Task: estimate the PBEsol result for tetragonal strontium hafnate (-0.75% biaxial strain parallel to (110)).
Answer: calculated direct gap E<sub>g</sub>,dir 4.080 eV
When SrHfO3 (Pnma) is measured, the band gap is 6.1 eV (film, spectroscopic ellipsometry).